First-principles data

Formula & Symmetry & System & Method & Remark & Calculated E$_g$ [eV] & measured \\
\hline
SnHgSe2 & R3m & sheet, 1 layer & HISS & - & 0.98 & - \\
Zr$_3$GaN & No. 63 & - & PBEsol & - & 0.00 & - \\
Nb$_7$Ir$_6$ & No. 166 & (10$\bar{1}$1) facet, d$_{slab}$ = 13.4 Å & PBEsol & - & 0.00 & - \\
CaRhCoP2 & I-4m2 & - & HSE06 & - & 0.00 & - \\
In$_3$Ga$_2$AsSb$_4$ & No. 44 & (100) facet, d$_{slab}$ = 8.9 Å & BEEF-vdW & - & 0.51 & - \\
Rb$_2$CoF$_4$ & No. 139 & (001) facet, d$_{slab}$ = 20.5 Å & r2SCAN & - & 0.00 & - \\
Na$_2$Fe$_2$OSe$_2$ & No. 139 & (100) facet, d$_{slab}$ = 6.0 Å & PBEsol & - & 0.00 & - \\
RuSbP & No. 31 & (110) facet, d$_{slab}$ = 10.6 Å & HSE06 & doubtful: the run may have ended in a false, metastable or unconverged electronic or spin state & 0.00 & - \\
Mo$_5$S$_6$Se$_4$ & No. 8 & 2D sheet, layer count 2 & r²SCAN+D3(BJ) & - & 1.26 & - \\
Hf$_2$IrPd & - & (001) slab, thickness: approx. 9 Å, indexing: ordered cell, substitution: Co for outermost Ir & HSE06 & - & 0.00 & - \\
MgF2 & Pbcn & (010) surface, 8.3 Å film & r2SCAN & - & 7.43 & bulk MgF2 (P42/mnm): band gap = 12.4 eV (reflectance) \\
YPd$_2$Si & No. 62 & (100) facet, d$_{slab}$ = 10.9 Å & rMS-RPBEl & - & 0.00 & - \\
Cs$_8$Ag$_3$AuBi$_4$ & No. 12 & - & r2SCAN & - & 1.16 & - \\
SnAu$_2$F$_8$ & No. 2 & 2D sheet, layer count 2 & HSE06+D3(BJ) & - & 3.24 & - \\
Y$_4$CN & No. 74 & (110) facet, d$_{slab}$ = 7.5 Å & HSE06 & - & 0.00 & - \\
ZrNiCuSi2 & I-4m2 & (100) surface, 5.6 Å film & r²SCAN+rVV10 & - & 0.00 & - \\